Computed values

Task: estimate the DD-RSH-CAM with spin-orbit coupling result for Bi2O2Se (space group I4/mmm, no. 139) (on the r2SCAN structure).
Answer: computed band gap 0.8 eV

Task: estimate the rev-vdW-DF2 result for orthorhombic perovskite MnNaF3.
Answer: isotropic shear modulus 26.2 GPa, isotropic Young's modulus 69.0 GPa, isotropic Poisson's ratio 0.318, elastic constant C11 116 GPa, elastic constant C12 42.9 GPa and elastic constant C13 52.5 GPa

Q: What does HSE06+D3 give for Ce2O3 (space group P-3m1, no. 164)?
A: The energy of formation is -3.6 eV/atom.
Experiment gives it a formation enthalpy of -429.31 kcal/mol (hexagonal, 298.15 K, oxygen bomb calorimetry).

Task: estimate the r²SCAN0 result for TiS3 (space group P21/m, no. 11).
Answer: energy of formation -1.2 eV/atom

Task: estimate the optB88-vdW result for B2 AgLa.
Answer: energy of formation -0.3 eV/atom

Task: estimate the DD-RSH-CAM with spin-orbit coupling result for chalcopyrite GaCuSe2 (on the r2SCAN structure).
Answer: computed band gap 1.8 eV
When GaCuSe2 (I-42d) is measured, the band gap is 1.66 eV (bulk sample grown by CVD).

Task: estimate the B3LYP result for AlN (space group F-43m).
Answer: energy of formation -1.7 eV/atom
As measured, AlN (P63mc) has a formation enthalpy of -318 kJ/mol (298.15 K).

Task: estimate the rVV10 result for GaNdO3 (space group Pnma, no. 62) (remark: 4f levels left out).
Answer: computed least direct gap 3.30 eV
As measured, it has a smallest direct gap of 6.29 eV (generalized ellipsometry).

Q: What does revPBE+D3 give for K3B6O10Cl (space group R3m, no. 160)?
A: The energy of formation is -2.3 eV/atom.

Q: What does rev-vdW-DF2 give for RuO2 (space group P42/mnm, no. 136)?
A: The volume is 10 Å³/atom.
As measured, it has a volume of 10.46 Å³/atom (diffraction).

Task: estimate the vdW-DF3-opt2 result for β-SrCN2 (space group R-3m, no. 166).
Answer: lattice constant a 3.937 Å and lattice constant c 15.152 Å
Experimentally, it has a = 3.973, c = 15.028 Å (293 K, diffraction).

Q: What does OFR2 give for zinc-blende AlP (space group F-43m, no. 216)?
A: The lattice constant a is 5.468 Å.
Experimentally, AlP (F-43m) has a = 5.43 Å (zincblende (B3)).

Task: estimate the BLYP result for AlNb2C MAX phase (space group P63/mmc, no. 194).
Answer: energy of formation -0.5 eV/atom

Q: What does r²SCAN+D3 give for Cs2HgSe2 (space group Pbam)?
A: The energy of formation is -1.0 eV/atom.

Task: estimate the vdW-DF2 result for Au2Hf (space group I4/mmm, no. 139).
Answer: net moment 0.0 μB/atom

Task: estimate the revTPSS result for zinc-blende CdTe (space group F-43m).
Answer: energy of formation -0.4 eV/atom
Experimentally, CdTe (F-43m) has a formation enthalpy of -23.5 kcal/mol (298 K).

Task: estimate the revPBE result for α-B6O.
Answer: volume 7 Å³/atom
As measured, it has a volume of 7.34 Å³/atom (diffraction).

Q: What does r²SCAN+D4 give for NbF5 (space group C2/m, no. 12)?
A: The volume is 14 Å³/atom.
Experiment gives it a volume of 14.72 Å³/atom (diffraction).

Task: estimate the B3LYP result for beta-PdH.
Answer: lattice constant a 4.167 Å
Experiment gives it a = 4.09 Å (powder, 77 K).

Q: What does DD-r²SCANH with spin-orbit coupling give for V3BiPb3O12 (space group Cc, no. 9) (on the r2SCAN structure)?
A: The computed least direct gap is 4.27 eV.

Q: What does r²SCAN0 give for B1 CeS?
A: The energy of formation is -2.5 eV/atom.
In experiments on CeS (Fm-3m), the formation enthalpy is -459.4 kJ/mol (298 K).

Task: estimate the PBE0 result for topaz-OH (Al2SiO6H2) (space group Pnma, no. 62).
Answer: volume 8 Å³/atom

Q: What does RPBE give for InSb2Se4Br (space group C2/m, no. 12) (remark: it relaxed far from the starting structure)?
A: The lattice constant a is 25.998 Å, the lattice constant b is 4.101 Å, the lattice constant c is 17.911 Å and the cell angle β is 135.34 degrees.
When InSb2Se4Br (C2/m) is measured, a = 20.772, b = 4.002, c = 11.939 Å (293 K, X-ray diffraction, on the paper's own axes).

Q: What does r²SCAN, corrected for spin-orbit coupling give for α-NaSbS2?
A: The computed least direct gap is 1.15 eV.
When NaSbS2 (alloy, Fm-3m) is measured, the smallest direct gap is 2.0 eV (film, optical absorption).